Simulation summary

Q: What does PBEsol give for KAu5 (P6/mmm) (remark: doubtful)?
A: The c-axis length is 4.467 Å.
In the lab, it shows a = 5.663, c = 4.483 Å (diffraction).